| Compound | Space group | experiment | Theory | Result |
|---|---|---|---|---|
| Y4Mg3Pd intermetallic | P4/mmm, No. 123 | - | r2SCAN | plasma frequency 3.01 eV; rms Fermi velocity 3.47 ×10⁵ m/s; resistivity times mean free path 20.4 ×10⁻¹⁶ Ω m²; lowest plasma frequency 2.84 eV; highest plasma frequency 3.09 eV; resistivity times mean free path along best axis 19.8 ×10⁻¹⁶ Ω m² |
| FeCo2NiN (iron cobalt nickel nitride) | P4/mmm, No. 123 | - | r2SCAN | mean Bader basin volume (Fe) 10.0 Å³; mean Bader basin volume (Co) 10.4 Å³; mean Bader basin volume (Ni) 12.9 Å³; mean Bader basin volume (N) 7.8 Å³ |
| TiRhPdGa intermetallic | I-4m2, No. 119 | - | r2SCAN | quadrupole coupling size (Ga) 2.58 MHz; highest NQR line (Ga) 1.29 MHz |
| C6H18CoHgN4S5Sb2 | P-1 | volume 11.86 Å³/atom (296 K, diffraction) | r2SCAN+rVV10 | volume 11.6 Å³/atom |
| BaInVF6 (barium indium vanadium fluoride) | P3m1, No. 156 | - | r2SCAN+U | magnetic moment 0.22 μB/atom |
| Rb2TiOs3O12 (rubidium titanium osmium oxide) | C2, No. 5 | - | HSE06 | calculated least direct gap 0.87 eV |
| Tl2U2SnSe6 (thallium uranium tin selenide) | C2/m, No. 12 | - | r2SCAN+rVV10 | sizes of spin moments (with spin-orbit coupling, U) 1.89 μB |
| PtCu2Au | P4/mmm | - | r2SCAN | unscreened plasma energy of free electrons 6.50 eV; least unscreened plasma energy over polarisations 6.33 eV; plasmonic quality −ε1/ε2 at 633 nm 0.56; sunlight absorbed by an opaque piece 34 %; daylight through a 10 nm film 26 %; width of hyperbolic range 0.00 eV |